HfS2O6 (space group P-3m1) by LDA -> calculated energy band gap 4.02 eV
K2RbCsCl4 (space group P2/m) by SCAN+rVV10 -> 50th-percentile optical transition energy 11.21 eV
NbV5 (space group Cmmm), -1.5% biaxial strain in the (001) plane by r²SCAN -> volume 13.9 Å³/atom
BiAgSr2 (space group P4/mmm), P4/mmm ordering, 33% unlike pairs by GGA-PBEsol -> DOS near EF (about ±0.4 eV) 0.460 states/eV per atom, ΔE relative to the Fm-3m configuration 99.26 meV atom⁻¹
TlAgNa2F6 (space group R3), ε_biax = -3% in the (11-20) plane, all other strains zero by GGA-PBEsol -> elastic strain energy 9.468 meV atom⁻¹, mean biaxial stress (tension positive) -3.038 GPa
Cu4Pd5 (space group I4/mmm), biaxial ε∥ = +1%, (100) plane by EAM (force field) -> volume 13.8 Å³/atom
ZnMg5Se3Te3 (space group P3m1), biaxial ε∥ = -1.5%, (11-20) plane by HSE -> average electron effective mass 0.20 mₑ
Sr3Al2Cd4 (space group C2/m) by BEEF-vdW (remark: doubtful: it includes the strain energy of another functional's geometry) -> E_form -0.25 eV/atom
CdGePAs (space group Pc) by HSE -> E_form -0.15 eV/atom
Al3Zn6Eu3SiGe2 (space group C2) by GGA-PBEsol -> E_form -0.45 eV/atom
Fe2Pd5Ni2Si (space group P4/mmm) by LDA -> calculated energy band gap 0.00 eV
AlGaBAs3 (space group Cm) by GGA-PBEsol -> harmonic mean of the directional hole effective masses 0.172 mₑ, Hill-averaged shear modulus GH 54.58 GPa, VRH Young's modulus 135.1 GPa, νH 0.238, Vickers hardness HV from an empirical formula 8.242 GPa
polar orthorhombic zirconia, biaxial ε∥ = -3%, (010) plane by rigid-ion Morse (force field) -> volume 11.0 Å³/atom [measured: unstrained ZrO2 (Pca21): volume 11.28 Å³/atom (diffraction)]
Ag5In2Sn2 (space group P-3m1), at 0.5 GPa by LDA (remark: doubtful: the average over energy may be far from the value at the Fermi level itself, and can even change the other way) -> DOS near EF (about ±0.2 eV) 0.284 states/eV per atom
Zn2SbNi3O8 (space group R-3m) by GGA-PBEsol (remark: not the ground state) -> DOS near EF (about ±0.4 eV) 0.238 states/eV per atom, spin polarization near the Fermi level 80.47 %, Hill-averaged shear modulus GH 62.96 GPa, VRH Young's modulus 168.6 GPa, elastic stiffness coefficient c11 255.6 GPa, elastic stiffness coefficient c12 138.2 GPa
Co3MnLa2As4 (space group P-4m2) by SevenNet-0 (machine-learned potential) -> E_form -0.77 eV/atom
BiInAu2Pd (space group P3m1) by HISS -> DOS near EF (about ±0.2 eV) 0.355 states/eV per atom
Ni5Pr (space group P6/mmm), biaxial ε∥ = +1.6%, (0001) plane by CHGNet 0.3.0 (machine-learned potential) -> volume 14.3 Å³/atom [measured: unstrained Ni5Pr (P6/mmm): volume 14.12 Å³/atom (diffraction)]
CuNi4La2Si3 (space group P-4m2), biaxial ε∥ = -1.5%, (110) plane by optB88-vdW -> DOS near EF (about ±0.2 eV) 0.674 states/eV per atom
SnNi3 (space group P63/mmc), uniaxially strained by +2% along [11-20] by r²SCAN -> volume 12.7 Å³/atom [measured: unstrained SnNi3 (P63/mmc): volume 12.89 Å³/atom (diffraction)]
V4N (space group Pm-3m), ε_biax = +1% in the (110) plane, all other strains zero by LDA -> DOS near EF (about ±0.2 eV) 1.236 states/eV per atom, elastic strain energy 3.726 meV atom⁻¹, mean biaxial stress (tension positive) 4.925 GPa
TaPdF6 (space group Fm-3m), pressurized to 4 GPa by PBEsol+DMFT -> largest screened d-shell local moment in the paramagnetic phase 0.963 μB, instantaneous d-shell moment (maximum over sites) 1.006 μB
Al6N5As (space group R3), -1% biaxial strain in the (0001) plane by GGA-PBEsol (remark: doubtful) -> harmonic mean of the directional hole effective masses 0.810 mₑ
alpha-CdUO4, ε_biax = +4.5% in the (0001) plane, all other strains zero by HSE -> average electron effective mass 3.55 mₑ
AlCaBr6 (space group Fm-3m) by HSE03 -> DOS near EF (about ±0.2 eV) 0.924 states/eV per atom
CaPdSn2 (space group Cmcm) by r²SCAN -> E_form -0.65 eV/atom
AlZnRhIr (space group F-43m) by PET-OMAD-S (machine-learned potential) -> volume 13.2 Å³/atom
Cu4P2O9 (space group Pnma), at the lattice parameters of Ni4P2O9 by GGA-PBEsol -> magnetic moment per atom 0.13 μB per atom
Cu2CaO3 (space group Pmmn) by GGA-PBEsol -> calculated energy band gap 0.00 eV
Sn5RhU (space group P4/mmm) by GGA-PBEsol -> E_form -0.20 eV/atom
ScPd6Te (space group P4/mmm) by HSE -> elastic stiffness coefficient c33 196.6 GPa, elastic stiffness coefficient c44 56.48 GPa, νH 0.341, longitudinal sound speed in the polycrystalline material 4.556 km/s, polycrystalline transverse sound velocity 2.240 km/s, Debye temperature from elastic constants 296.4 K
SiN2 (space group Pa-3), +1.2% biaxial strain in the (001) plane by HSE -> ρ 4.233 g/cc, mean nearest-neighbor separation 1.600 Å, shortest N–X distance (X in the first shell) 1.460 Å, maximum first-shell N–neighbour separation r_max 1.460 Å, strain component in the direction normal to (001) -0.427 %